Computed values

| crystal | symmetry | case | functional | T_m [K] | experimental value |
|---|---|---|---|---|---|
| rock-salt NaCl | - | - | DFT-r2SCAN | 1060 | melting point 1074 K (NaCl type) |
| TlBiS2 | R-3m | at 2 GPa | DFT-r2SCAN | 1227 | TlBiS2 (R-3m) at ambient pressure: melting point 1013 K |
| rock-salt strontium monoselenide | - | - | DFT-r2SCAN | 2473 | melting point 1873 K (phase diagram) |
| rock-salt barium monoselenide | Fm-3m | - | DFT-r2SCAN | 2342 | melting point 2053 K |
| dicalcium plumbide | Fm-3m | - | DFT-r2SCAN | 1320 | Ca2Pb (Pnma): melting point 1150 °C |
| rock-salt RbBr | Fm-3m | - | DFT-r2SCAN | 854.5 | melting point 682 °C (cubic) |
| zinc-blende ZnSe | F-43m | - | DFT-r2SCAN | 1616 | melting point 1790 K (approximate) |
| rock-salt KCl | Fm-3m | - | DFT-r2SCAN | 971.8 | melting point 770 °C (rock-salt) |
| stannite copper zinc tin selenide | - | - | DFT-PBEsol | 784.7 | Cu2ZnSnSe4 (I-4): melting point 790 °C (incongruent, peritectic formation) |
| rock-salt caesium iodide | - | - | DFT-r2SCAN | 749.4 | CsI (simple cubic, Pm-3m): melting point 621 °C |
| diamond cubic elemental silicon | - | - | DFT-r2SCAN | 1811 | melting point 1414 °C (single crystal, approximate) |
| rock-salt sodium fluoride | - | - | DFT-r2SCAN | 1303 | melting point 992 °C (villiaumite) |
| alpha-Sn | Fd-3m | - | DFT-r2SCAN | 765.6 | Sn (β (white tin), body-centred tetragonal, I41/amd): melting point 232 °C |
| ellisite (Tl3AsS3) | R3m | external pressure of 4 GPa | DFT-r2SCAN | 906.5 | Tl3AsS3 (R3m): melting point 295 °C (incongruent, decomposes on fusion, freezing-point curves) |
| NaI | Fm-3m | at 1 GPa | DFT-r2SCAN | 1132 | NaI (cubic, Fm-3m) at ambient pressure: melting point 651 °C, or 924 K |
| rock-salt silver monobromide | - | - | DFT-r2SCAN | 434.9 | melting point 705 K (compiled value) |